* Hf2NbIr9 in P-3m1: hybrid DFT (HSE06) ΔEf -0.9 eV atom⁻¹
* YCo5 in P6/mmm: DFT-PBEsol atomic volume 13 Å3/atom [measured: volume = 13.88 Å³/atom (diffraction)]